Calculated properties

PET-OMat-S (machine-learned potential) run on intermetallic AgIn3 (P4/mmm, no. 123) finished: atomic volume = 24.4 Å³ per atom
r²SCAN run on Mg2PbSiSb4 (I-4, no. 82), biaxial ε∥ = -1.6%, (001) plane finished: atomic volume = 32.8 Å³ per atom
r2SCAN+D3(BJ)+SOC run on intermetallic Ru2Ag (R32, no. 155) finished: atomic volume = 14.4 Å³ per atom
r²SCAN run on pyrochlore Sc2Si2O7 (Fd-3m) finished: atomic volume = 9.1 Å³ per atom [lab value: Sc2Si2O7 (C2/m): volume = 11.47 Å³/atom (diffraction)]
r²SCAN run on Hg5S3SeTe (R3m, no. 160) finished: atomic volume = 28.5 Å³ per atom
PET-MAD-S 1.6 (machine-learned potential) run on intermetallic Ru2Rh4In5Ga (I4mm, no. 107), under uniaxial strain of +2% in the [110] direction finished: atomic volume = 16.1 Å³ per atom
r²SCAN run on intermetallic TaAgAl (Imma, no. 74) finished: atomic volume = 16.3 Å³ per atom
r²SCAN run on intermetallic MgLa4Al (P4/mmm, no. 123) finished: atomic volume = 31.8 Å³ per atom